DFT results

GGA-PBEsol predicts that orthorhombic Ni11PdFe2Mn2 [Amm2, no. 38] (+2% isotropic strain within the (100) plane) has a lattice constant a of 3.442 Å, a lattice constant b of 14.45 Å, a lattice constant c of 7.214 Å, a density of 9.015 g/cm³, a mean distance to the nearest neighbour of 2.456 Å and a shortest distance from Fe to its first shell of neighbours of 2.445 Å.
GGA-PBEsol predicts that cubic AlTi2S4 [Fd-3m, no. 227] (under an applied pressure of 9 GPa) has a lattice constant a of 9.757 Å, a density of 3.589 g/cm³, a mean distance to the nearest neighbour of 2.244 Å and a mean distance from the S site to its first shell of neighbours of 2.182 Å.
GGA-PBEsol predicts that beta-AlCo has a lattice constant a of 2.830 Å, a density of 6.295 g/cm³ and a mean distance to the nearest neighbour of 2.451 Å. Measurements on AlCo (Pm-3m) find a = 2.86 Å and a density of 6.04 g/cm³ (cubic, theoretical density).
GGA-PBEsol gives orthorhombic TaTiGe2 [Pmm2, no. 25] a lattice constant a of 2.959 Å, a lattice constant b of 4.210 Å, a lattice constant c of 5.158 Å, a density of 9.668 g/cm³, a mean distance to the nearest neighbour of 2.706 Å and a shortest distance from Ta to its first shell of neighbours of 2.726 Å.